AlGaN2 in P3m1 was studied in revTPSS, where its theoretical band gap equals 2.30 eV.
tetragonal ordered In0.75Al0.25Sb in P4/mmm, #123 was studied in HSE06 (remark: doubtful: it includes the strain energy of another functional's geometry), where its formation energy equals 0.01 eV per atom.
Within LDA, cubic CoAgAl2 in Fm-3m, #225 (at p = 2.5 GPa) is found to have a density of states within about 0.2 eV of the Fermi level of 0.566 states/eV per atom and a mean Fermi velocity of 5.304 10⁵ m/s.
monoclinic AgS in C2/c, #15 was studied in r2SCAN, where its volume equals 19.9 Å³ per atom.
Ga5NPAs3 in Imm2 was studied in r2SCAN, where its volume equals 19.6 Å³ per atom.
Within PBEsol, monoclinic Pb2Cd2SSe3 in Cm, #8 (at p = 4.5 GPa) is found to have a volume of 23.0 Å³ per atom.
TaMn4PtC2 in Immm was studied in MACE-MPA-0 (machine-learned potential) (remark: without LO-TO splitting), where its highest zone-center phonon equals 459 cm⁻¹.
When unstrained C14H18Au2Cl4N2 (C2/m) is measured, the volume is 11.88 Å³/atom (298 K, diffraction). monoclinic C14H18Au2Cl4N2 in C2/m, #12 (biaxially strained by -0.75% in the (001) plane) was studied in rVV10, where its volume equals 10.9 Å³ per atom.
tetragonal RbMnS2 in I-4m2, #119 was studied in PBEsol+DMFT (remark: not the ground state), where its largest lasting moment of a d shell in the paramagnet equals 3.508 μB and its largest instantaneous moment of a d shell equals 3.731 μB.
trigonal Ta2WN3 in P3, #143 (ε_biax = -4.5% in the (0001) plane, all other strains zero) was studied in r2SCAN, where its theoretical band gap equals 0.00 eV.
Within r2SCAN+D4, C8H9ClN2O3 in P-1 (remark: doubtful) is found to have a hole mass (harmonic mean over directions) of 4.132 m_e.
tetragonal FeCo8 in I4/mmm, #139 was studied in PET-OMat-S (machine-learned potential), where its lowest optical phonon at the zone centre (negative if imaginary) equals 161.5 cm⁻¹.
Within r2SCAN, wolframite-type NiMoO4 (biaxially strained by -1% in the (001) plane) is found to have a volume of 10.4 Å³ per atom.
Within PET-OMat-S (machine-learned potential), tetragonal Pt3PdCo4 in P4mm, #99 is found to have a shear modulus (Hill average) of 90.04 GPa, a Young's modulus (Hill average) of 230.3 GPa, an elastic constant C11 of 338.5 GPa, an elastic constant C12 of 69.49 GPa, an elastic constant C13 of 127.3 GPa and an elastic constant C33 of 240.8 GPa.
PdAu2Al4 in R-3m was studied in PBEsol, where its lowest optical phonon at the zone centre (negative if imaginary) equals 72.63 cm⁻¹.
Within vdW-DF-cx, anti-K2NiF4-type K4OBr2 (uniaxial strain ∥ [110]: +3%) is found to have a theoretical band gap of 1.14 eV.
orthorhombic Ti4V2Ge5 in Ibam, #72 was studied in r2SCAN, where its lattice constant a equals 7.858 Å, its lattice constant b equals 16.62 Å, its lattice constant c equals 5.078 Å, its density equals 6.576 g/cm³ and its mean distance to the nearest neighbour equals 2.526 Å.
α-Zn3P2 in P42/nmc was studied in PBEsol (remark: doubtful: the gap is so narrow that the bands may be inverted), where its electron effective mass equals 0.15 electron masses.
Within r2SCAN, tetragonal InCu2Sb in P4/mmm, #123 is found to have a density of states within about 0.2 eV of the Fermi level of 0.427 states/eV per atom and a mean Fermi velocity of 9.805 10⁵ m/s.
Within PBEsol, hexagonal MoRh3Co2 in P-6m2, #187 is found to have a density of states within about 0.2 eV of the Fermi level of 0.947 states/eV per atom, a spin polarisation near the Fermi level of -22.64 % and a largest spin moment on one atom of 1.765 μB.
Within SCAN, rhombohedral Mg2MoInO6 in R3, #146 (biaxially strained by +1% in the (0001) plane) is found to have a magnetic moment of 0.10 μB per atom.
V10MnCuSi4 in I-42m (at 10 GPa) was studied in BEEF-vdW, where its density of states within about 0.4 eV of the Fermi level equals 0.752 states/eV per atom.
PrCO in C2/m (on the lattice of LaCO) was studied in PBEsol, where its magnetic moment equals 0.67 μB per atom.
Within PBEsol, Ba2ZrBiO6 in P21/c is found to have a mean distance from the Ba site to its 8 nearest neighbours of 2.888 Å.